Simulation summary

ordered WS<sub>1.5</sub>Se<sub>0.5</sub> in P3m1, no. 156
functional: revTPSS
remark: doubtful: it includes the strain energy of another functional's geometry
formation energy from the elements: -0.75 eV per atom

Ta2WAl9 in Fmmm
functional: GGA-PBE
mean atomic volume: 15.7 Å3/atom

Pb<sub>2</sub>HfSnO<sub>6</sub> in P4/mmm, no. 123
functional: r2SCAN+rVV10
CBM effective mass: 0.29 m0

ordered Hf<sub>0.5</sub>Zr<sub>0.5</sub>Se<sub>2</sub> in P-3m1, no. 164, under +1.2% shear between [1-100] and [11-20]
functional: PBE+D3(BJ)
remark: without LO-TO splitting
highest-frequency Γ mode without LO–TO splitting: 259 cm-1

ordered AlTa<sub>0.5</sub>Nb<sub>0.5</sub>O<sub>4</sub> in Cm, no. 8, (001) in-plane biaxial strain of +1.5%, no out-of-plane cell relaxation
functional: MACE-MPA-0+D3(BJ) (machine-learned potential)
total energy per atom referenced to zero strain: 6.665 meV atom⁻¹
average in-plane normal stress (+ tensile, − compressive): 5.694 GPa

ordered Mo<sub>0.75</sub>W<sub>0.25</sub>S<sub>2</sub> in Imm2, no. 44, biaxially strained by +1% in the (010) plane
functional: PBE+D3(BJ)
orientationally averaged effective hole mass (harmonic average): 0.657 m0
total energy per atom referenced to zero strain: 2.834 meV atom⁻¹
average in-plane normal stress (+ tensile, − compressive): 2.775 GPa

ZrSi<sub>5</sub>C<sub>3</sub>Ge<sub>3</sub> in P3m1, no. 156
functional: GGA-PBEsol
mean atomic volume: 16.1 Å3/atom

In<sub>2</sub>PBr in P-6m2, no. 187
functional: LDA
orientationally averaged effective hole mass (harmonic average): 0.983 m0

chromic chloride (CrCl<sub>3</sub>), 2D form, in-plane ε<sub>xx</sub> = ε<sub>yy</sub> = +3%
functional: GGA-PBEsol
remark: without LO-TO splitting
highest-frequency Γ mode without LO–TO splitting: 367 cm-1

C54 titanium disilicide, ε_[010] = +2.4%, uniaxial
functional: LDA
calculated energy gap: 0.00 eV
observed: unstrained TiSi2 (Fddd): band gap = 0 eV (a metal, no gap)

CaCd<sub>2</sub>As<sub>2</sub> in P-3m1, no. 164
functional: PET-OMAD-S (machine-learned potential)
mean atomic volume: 23.5 Å3/atom
observed: volume = 23.99 Å³/atom (diffraction)

ZrSSe in P6<sub>3</sub>mc, no. 186
functional: vdW-DF-cx
mean atomic volume: 23.8 Å3/atom

ordered Ga<sub>0.5</sub>Al<sub>0.5</sub>As<sub>0.5</sub>Sb<sub>0.5</sub> in P3m1, no. 156
functional: PBE+D3(BJ)
remark: without LO-TO splitting
highest-frequency Γ mode without LO–TO splitting: 329 cm-1

MnCo<sub>3</sub>PbGa<sub>3</sub> in R3, no. 146
functional: r2SCAN+rVV10
net magnetization: 0.69 μB per atom

ZrSiSe4 in P-4m2, at 0.5 GPa
functional: GGA-PBE
density of states within about 0.2 eV of the Fermi energy: 0.174 states/eV per atom

ordered Ta<sub>1.5</sub>Nb<sub>0.5</sub>O<sub>5</sub> in Pmm2, no. 25, biaxially strained by +2% in the (100) plane
functional: GGA-PBE
orientationally averaged effective hole mass (harmonic average): 1.952 m0
total energy per atom referenced to zero strain: 12.69 meV atom⁻¹
average in-plane normal stress (+ tensile, − compressive): 7.509 GPa